First-principles data

- Ni4SiGe3 (space group I4mm, no. 107): MACE-MPA-0 (machine-learned potential) formation energy -0.24 eV per atom
- Lu2AlN3 (space group P-3m1, no. 164), at 3 GPa: SevenNet-l3i5 (machine-learned potential) (remark: without LO-TO splitting) highest-frequency Γ mode without LO–TO splitting 701 cm⁻¹
- HgInGaTe4 (space group I-4): PET-OMAD-S (machine-learned potential) Hill shear modulus 13.50 GPa, aggregate Young's modulus Y (VRH) 34.43 GPa, C11 35.89 GPa, C12 14.68 GPa, C13 23.05 GPa, C33 40.82 GPa
- In2TeP (space group Imma, no. 74): PBE volume per atom 28.4 Å³ per atom
- HfZrO3Te, sheet, +1% uniaxial strain along a shortest lattice vector: MS2 (remark: doubtful) conduction band minimum below the vacuum level 4.16 eV
- CdMnS2 (space group P3m1, no. 156), on the lattice of CdZnS2: PBE+U highest spin magnetic moment among all atomic sites 4.199 μ_B
- Ag5Cl4Br (space group I4/mmm, no. 139): PET-OMat-S (machine-learned potential) C44 7.73 GPa
- Cu2InScO4 (space group P2/m, no. 10): PBE formation energy -1.71 eV per atom
- AlInN2 (space group Cm): PET-OMat-S (machine-learned potential) formation energy -0.35 eV per atom
- Cd2AsCl (space group P3m1, no. 156): PBEsol incompressibility 30 GPa
- Ge3Si5 (space group Amm2, no. 38), +4.5% biaxial strain in the (001) plane, other dimensions held: PBEsol (remark: doubtful: the gap is so narrow that the bands may be crossed or inverted) theoretical lowest direct bandgap 0.236 eV
- Cu3NiSb3As5 (space group Pm): PBE ⟨dNN⟩ (Cu site, 6-fold coordination) 2.556 Å
- FeBi2Se4, sheet, +3% biaxial strain in its plane: revPBE theoretical VBM–CBM gap 0.00 eV
- In2GaAs3 (space group Imm2, no. 44): PBEsol length of lattice vector a 4.197 Å, unit cell dimension b 12.61 Å, c-axis lattice parameter 5.961 Å, density 5.519 g cm⁻³, average nearest-neighbor distance 2.516 Å
- CuCoPtNi (space group Pmmm, no. 47): PBEsol total magnetic moment per atom 0.70 Bohr magnetons per atom
- KZnCO3F (space group P-6m2): LDA volume per atom 11.8 Å³ per atom; vs lab value: KZnCO3F (P-6c2): volume 13.02 Å³/atom (293 K, diffraction)
- SnO2 (space group I-42d): r²SCAN theoretical VBM–CBM gap 2.85 eV; vs lab value: SnO2 (tetragonal): band gap 3.6 eV (bulk value)
- Sc3AlN4 (space group P4/mmm, no. 123), -1.2% uniaxial strain along [110]: PET-OMAD-S+D3(BJ) (machine-learned potential) softest optical mode frequency at q = 0 (negative if unstable) 132.5 cm⁻¹
- Ge5Si9 (space group R3m, no. 160), -3% biaxial strain in the (10-10) plane: MACE-MPA-0 (machine-learned potential) volume per atom 20.5 Å³ per atom
- Sb4STe5 (space group Pm, no. 6): PET-OMAD-S+D3(BJ) (machine-learned potential) (remark: without LO-TO splitting) highest-frequency Γ mode without LO–TO splitting 209 cm⁻¹
- MoSiC2 (space group P63mc, no. 186): PBE density 5.226 g cm⁻³, average nearest-neighbor distance 1.939 Å, length of lattice vector a 3.116 Å, c-axis lattice parameter 11.19 Å, ⟨dNN⟩ (Mo site, 4-fold coordination) 2.053 Å
- AcH2 (space group Fm-3m, no. 225), -0.75% uniaxial strain along [111]: LDA+SOC volume per atom 16.1 Å³ per atom
- half-Heusler TaFeSb: LDA theoretical VBM–CBM gap 0.81 eV; vs lab value: band gap 0.53 eV (room-temperature FTIR reflectance)
- layered LiCoO2 (space group R-3m, no. 166): HSEsol theoretical lowest direct bandgap 4.195 eV
- WN (space group F-43m, no. 216): PBE DOS near EF (about ±0.2 eV) 0.922 states/eV per atom, Fermi velocity averaged over the Fermi surface 4.845 10⁵ m/s
- Ge3Si7 (space group R3m, no. 160): PBE theoretical lowest direct bandgap 0.866 eV
- Bi2RuFeO6 (space group R3, no. 146): MACE-MPA-0 (machine-learned potential) Hill shear modulus 39.77 GPa, aggregate Young's modulus Y (VRH) 105.5 GPa, C11 170.0 GPa, C12 99.00 GPa, C13 68.89 GPa, C33 122.6 GPa
- LuCuF2Cl2 (space group P4mm, no. 99): r2SCAN+rVV10 electron effective mass m* 0.39 m₀
- LiCuPbN2 (space group P-4m2): PBEsol volume per atom 12.8 Å³ per atom
- ScInO3 (space group R3c, no. 161), -0.5% biaxial strain in the (10-10) plane: MACE-MPA-0 (machine-learned potential) (remark: without LO-TO splitting) highest-frequency Γ mode without LO–TO splitting 611 cm⁻¹
- TaNbMoSi6 (space group P2), -1% uniaxial strain along [001]: PBEsol longest Si–neighbour distance in the first coordination sphere 3.283 Å, average transverse strain 0.178 %
- WMoCo6 (space group P-6m2), +1% uniaxial strain along [0001]: PBE average transverse strain -0.226 %